Computed values

[PBE] Hf5C2N3 (#166), -4.5% biaxial strain in the (0001) plane: atomic volume = 11.3 Å^3/atom
[PBEsol] ZnSiN2 (P3m1), +1% uniaxial strain along [0001]: a-axis lattice constant = 3.038 Å, unit-cell edge length c = 5.263 Å, ρ_calc = 4.796 g/cm³, average distance from each atom to its closest neighbor = 1.783 Å, distance from silicon to the closest atom in its first coordination shell = 1.657 Å, longest Si–X distance (X = first-shell neighbor) = 1.657 Å
[PBEsol] GeSb2Se4 (#166), +1.5% biaxial strain in the (0001) plane: electronic density of states near the Fermi level (within about 0.2 eV) = 0.313 states/eV per atom, ΔE vs. the undeformed cell = 0.413 meV per atom, average of the two in-plane principal stresses (tension taken as positive) = 0.316 GPa
[PBE] NbZrTaS6 (P3m1): ρ_calc = 5.698 g/cm³, average distance from each atom to its closest neighbor = 2.541 Å, a-axis lattice constant = 4.507 Å, unit-cell edge length c = 9.234 Å, d_avg (S site to first-shell neighbours) = 2.824 Å
[PBEsol] MnVO4 (#65): atomic volume = 9.3 Å^3/atom
[PET-MAD-S 1.6 (machine-learned potential)] TiBiO3 (#221), at 4 GPa: atomic volume = 11.8 Å^3/atom
[PBEsol] AlN (P63/mmc), started as NiAs type: shear modulus (VRH average) = 184.1 GPa, E_Hill = 439.9 GPa, energy relative to zinc blende = 231.1 meV per atom, Poisson's ratio (Voigt–Reuss–Hill average) = 0.195, speed of sound (longitudinal, polycrystalline) = 11.05 km s⁻¹ [measured: AlN (P63mc): shear modulus = 131 GPa, Poisson's ratio = 0.24 (ceramic, substrate material), longitudinal speed of sound = 10.92 km/s (single crystal, average of measured single-crystal elastic constants); AlN (phase not stated): Young's modulus = 352 GPa (ceramic, 298 K, dense single-phase)]
[PBEsol] PtZrSi4 (#38), at 3 GPa: a-axis lattice constant = 4.115 Å, b-axis length = 3.529 Å, unit-cell edge length c = 12.31 Å, ρ_calc = 7.406 g/cm³, average distance from each atom to its closest neighbor = 2.603 Å, distance from zirconium to the closest atom in its first coordination shell = 2.758 Å
[PBEsol] SnCdS2 (P4/mmm): atomic volume = 21.6 Å^3/atom
[LDA] LiKTe (#129), -1.5% biaxial strain in the (001) plane: atomic volume = 27.0 Å^3/atom [measured: unstrained LiKTe (P4/nmm): volume = 30.12 Å³/atom (diffraction)]
[PBE] BiTeI, freestanding sheet, +1.5% biaxial strain in its plane: softest optical mode frequency at q = 0 (negative if unstable) = 58.30 cm^-1
[LDA] VTa2N3 (#155): compression modulus = 376 GPa
[PBEsol] Al3LiGd (#107): magnetic moment per atom = 1.41 Bohr magnetons per atom
[PBE+D3(BJ)] 1T-HfS2 (P-3m1), +1.12% shear strain between [1-100] and [0001]: average distance from each atom to its closest neighbor = 2.535 Å, distance from sulfur to the closest atom in its first coordination shell = 2.535 Å, longest S–X distance (X = first-shell neighbor) = 2.537 Å
[optB86b-vdW] SnAuZnLi (#216), at 1.5 GPa: electronic density of states near the Fermi level (within about 0.2 eV) = 0.248 states/eV per atom, avg. Fermi velocity v_F = 10.50 10⁵ m/s
[PET-OMat-S (machine-learned potential)] KGe2Br5 (#140): ΔE_f = -1.00 eV atom⁻¹
[rigid-ion Morse (force field)] ordered Sn0.5Ge0.5O2 (#31): atomic volume = 10.6 Å^3/atom
[PW91] TiZrZn2O6 (#146) (remark: doubtful: it includes the strain energy of another functional's geometry): ΔE_f = -2.50 eV atom⁻¹
[PET-MAD-S 1.6 (machine-learned potential)] B6AlP7 (#160) (remark: without LO-TO splitting): highest optical phonon frequency at Γ = 791 cm^-1
[r²SCAN+rVV10] TaMoSSe3 (P3m1), +1% biaxial strain in the (0001) plane, other dimensions held: theoretical VBM–CBM gap = 0.00 eV
[revPBE] YSc2GaN4 (I4/mmm): atomic volume = 12.3 Å^3/atom
[rVV10] Sn5CdSe6 (#35), +0.5% uniaxial strain along [010]: electronic density of states near the Fermi level (within about 0.4 eV) = 0.179 states/eV per atom, ΔE vs. the undeformed cell = 0.088 meV per atom, uniaxial tensile stress (negative in compression) = 0.230 GPa
[PBE+D3(BJ)] zinc-blende InAs (#216), +2.25% shear strain between [001] and [110] (remark: without LO-TO splitting): highest optical phonon frequency at Γ = 212 cm^-1 [measured: unstrained InAs (F-43m): highest zone-centre phonon = 217 cm⁻¹ (at room temperature, by Raman scattering)]
[PBE] trirutile Ta2ZnO6, -0.8% uniaxial strain along [110]: a-axis lattice constant = 4.780 Å, unit-cell edge length c = 9.290 Å, ρ_calc = 8.188 g/cm³, average distance from each atom to its closest neighbor = 2.008 Å, distance from oxygen to the closest atom in its first coordination shell = 1.987 Å, longest O–X distance (X = first-shell neighbor) = 2.167 Å
[PBEsol] Ga3N2As (Imm2): ρ_calc = 5.990 g/cm³, average distance from each atom to its closest neighbor = 2.035 Å, a-axis lattice constant = 3.431 Å, b-axis length = 10.38 Å, unit-cell edge length c = 4.859 Å, d_avg (Ga site to first-shell neighbours) = 1.999 Å
[PBE] Ru7Nb5AlTi (#38), +1% uniaxial strain along [010]: atomic volume = 15.5 Å^3/atom
[PBE] Co4HfTiGe4 (Cmmm): softest optical mode frequency at q = 0 (negative if unstable) = 54.35 cm^-1
[r²SCAN] SnZrSr2O6 (#123), at 8 GPa: a-axis lattice constant = 4.059 Å, unit-cell edge length c = 8.065 Å, ρ_calc = 6.012 g/cm³, average distance from each atom to its closest neighbor = 2.179 Å, average distance from the Sr site to its 12 nearest neighbors = 2.864 Å
[PBEsol] PtPdCl4 (#7) (remark: doubtful): average electron effective mass = 1.95 m_e
[r²SCAN] Hf7VSi8 (#47): atomic volume = 16.9 Å^3/atom
[PBE] CdMgSSe (#156), on the lattice of MgZnSSe: average distance from each atom to its closest neighbor = 2.449 Å, average distance from the Cd site to its 4 nearest neighbors = 2.538 Å
[SevenNet-0+D3(BJ) (machine-learned potential)] Mg2SbBr (#160) (remark: doubtful: it relaxed to a cell whose proportions differ from the given one's by over 8%): atomic volume = 31.0 Å^3/atom